Compound & Symmetry & System & Theory & Remark & Result & experiment \\
\hline
SnRu$_2$U$_2$(1 0 0) & P4/mbm, #127 & 11.2 Å thin film & PBEsol+SOC & doubtful: it includes the strain energy of another functional's geometry & surface energy per unit area 1.9 J/m² & - \\
BiSr$_5$As$_2$ & I4/mcm, #140 & $\mathrm{V_{Sr}}^{0}$ center (4-fold site), 32 atoms/cell & optB88-vdW & - & density of states within about 0.4 eV of the Fermi energy 0.264 states/eV per atom & - \\
NiInO$_3$(0 0 1) & Pnma, #62 & 7.6 Å thin film & hybrid DFT (HSE06) & doubtful: it includes the strain energy of another functional's geometry & surface energy per unit area 1.1 J/m² & - \\
InTi$_3$N & Pm$\bar{3}$m, #221 & $\mathrm{Bi_{In}}$ center, 1 in every 8 substituted & r²SCAN+rVV10 & doubtful: the moment doesn't fit the electron count, so bands are partly filled on this k-mesh & total spin magnetic moment of the cell 1.492 μ_B; largest local spin magnetic moment μ$_{spin}$ 0.505 μ_B & - \\
TaYN$_2$O(0 1 0) & Pmc2$_1$, #26 & 10.9 Å thin film & DFT (r2SCAN) & - & E$_{vac}$ − E$_{VBM}$ 5.1 eV & - \\
SnGe$_{11}$ & R3, #146 & $\mathrm{V_{Ge}}^{0}$ center (site 4 of 7), 48-atom supercell, Sn-rich conditions & DFT (r2SCAN) & - & E$_{form}$ 2.6 eV & - \\
InAgLa$_4$ & P4/mmm, #123 & - & hybrid DFT (HSE06) & - & calculated energy gap 0.0 eV & - \\
tantalum disulfide & - & $\mathrm{Bi_{S}}$ center in a sheet, 1 in every 24 substituted & DFT (r2SCAN) & doubtful & substitution energy E$_{sub}$ 2.2 eV & - \\
Zn$_4$Au$_3$Rh$_2$(10$\bar{1}$0) & P$\bar{3}$m1, #164 & 11.1 Å thin film & vdW-DF3-opt1 & doubtful: it includes the strain energy of another functional's geometry & surface energy per unit area 1.7 J/m² & - \\
MgPd4Sn2 & R-3m & Cu substituting for Pd (5-fold site), 1 in 16 & DFT (r2SCAN) & - & substitution energy E$_{sub}$ 1.0 eV & - \\
iridium(III) sulfide(0 1 0) & Pbcn, #60 & 12.0 Å thin film & mBEEF & - & calculated smallest direct gap 0.421 eV & - \\
Zn$_3$Pd(1 0 0) & I4/mmm, #139 & 3.7 Å thin film & DFT (LDA) & doubtful & density of states within about 0.2 eV of the Fermi energy 0.419 states/eV per atom & - \\
Sc2S3 & C2/c & (010) surface, 10.8 Å film & N12 & - & E$_{vac}$ − E$_{VBM}$ 5.7 eV & - \\
PdSmP(11$\bar{2}$0) & P6$_3$/mmc, #194 & 4.1 Å thin film & DFT-PBEsol & - & total magnetic moment per atom 1.7 μ_B/atom & - \\
beta-arsenic telluride & R$\bar{3}$m, #166 & sheet, layer count 1 & PBEsol+D3 & - & hole eff. mass (directional harmonic avg.) 0.213 m0 & - \\
AlNiCoRu(1 0 0) & I$\bar{4}$m2, #119 & 3.6 Å thin film & DFT (r2SCAN) & doubtful: it includes the strain energy of another functional's geometry & surface energy per unit area 2.3 J/m² & - \\
Ta7Mo & P2/m & W substituting for Ta (site 2 of 4), 1 in 28 & hybrid DFT (HSE06) & - & substitution energy E$_{sub}$ -0.1 eV & - \\
Pb5Se2Te3 & Immm & (100) surface, 6.7 Å film & hybrid DFT (HSE06) & doubtful: the cells may differ in a second way, such as a distortion that only some of them made, so their differences needn't come from the stated change & surface energy per unit area 0.4 J/m² & - \\
Pd$_2$Ca$_2$Sr & P4/mbm, #127 & - & DFT (r2SCAN) & - & lattice constant a 7.980 Å; c-axis lattice parameter 4.200 Å & - \\
In$_4$CuAg$_3$Te$_8$ & P$\bar{4}$, #81 & $\mathrm{Bi_{Te}}$ center (next to 1 Ag, 1 Cu and 2 In), 1 in every 16 substituted & DFT (r2SCAN) & - & lattice constant a 6.413 Å; c-axis lattice parameter 12.92 Å; mean dopant–neighbour distance over the 4 closest atoms 2.812 Å; relative change in mean atomic volume 0.284 % & - \\
Heusler ScPd2Sn & Fm-3m & - & r²SCAN-L & doubtful: it includes the strain energy of another functional's geometry & formation enthalpy -0.8 eV/atom & - \\
Ti3MoC3N & R3m & O substituting for C (site 1 of 3), 1 in 12 & hybrid DFT (HSE06) & - & substitution energy E$_{sub}$ -3.2 eV & - \\
La2InGe & Amm2 & (010) surface, 9.2 Å film & hybrid DFT (HSE06) & doubtful: it includes the strain energy of another functional's geometry & surface energy per unit area 1.1 J/m² & - \\
LaAl2Ge2 & P-3m1 & - & DFT-PBEsol & - & volume 22 A^3/atom & volume 22.43 Å³/atom (diffraction) \\
Zn$_4$Hg$_2$SeTe$_5$ & P3m1, #156 & $\mathrm{V_{Te}}^{0}$ center (site 3 of 5), 36-atom supercell, elemental reference states & DFT-PBEsol & doubtful: the cell, or its vacuum, may be too small for this result & E$_{form}$ 1.9 eV & - \\
Al$_4$Ga$_2$N$_3$P$_3$ & Cm, #8 & $\mathrm{V_{Ga}}^{0}$ center (3-fold site), 24-atom supercell, elemental reference states & r²SCAN+D3(BJ) & - & E$_{form}$ 4.9 eV & - \\
Mn$_2$TiS$_6$ & C2/m, #12 & sheet, 2L & r²SCAN+rVV10 & - & largest local spin magnetic moment μ$_{spin}$ 3.064 μ_B & - \\
Hg3HfS2Cl6 & P21/c & - & SG4 & - & calculated widest band gap in the vicinity of the Fermi level 2.927 eV; calculated HOMO-LUMO gap 2.927 eV & - \\
NiCoMo$_2$(1 0 0) & I4/mmm, #139 & 3.7 Å thin film & DFT-PBEsol & - & electron work function 4.5 eV & - \\
Pt$_3$Co(1 1 0) & Pmmm, #47 & 8.8 Å thin film & vdW-DF & - & total magnetic moment per atom 0.7 μ_B/atom & - \\
ferroelectric lithium niobate & R3c, #161 & $\mathrm{Zn_{Nb}}$ center, 1 in every 8 substituted & r²SCAN-L & doubtful: it includes the strain energy of another functional's geometry & substitution energy E$_{sub}$ 10.6 eV & - \\
AgSrO$_2$(1 1 0) & C2/m, #12 & 8.6 Å thin film & r²SCAN+rVV10 & - & electron work function 5.8 eV & - \\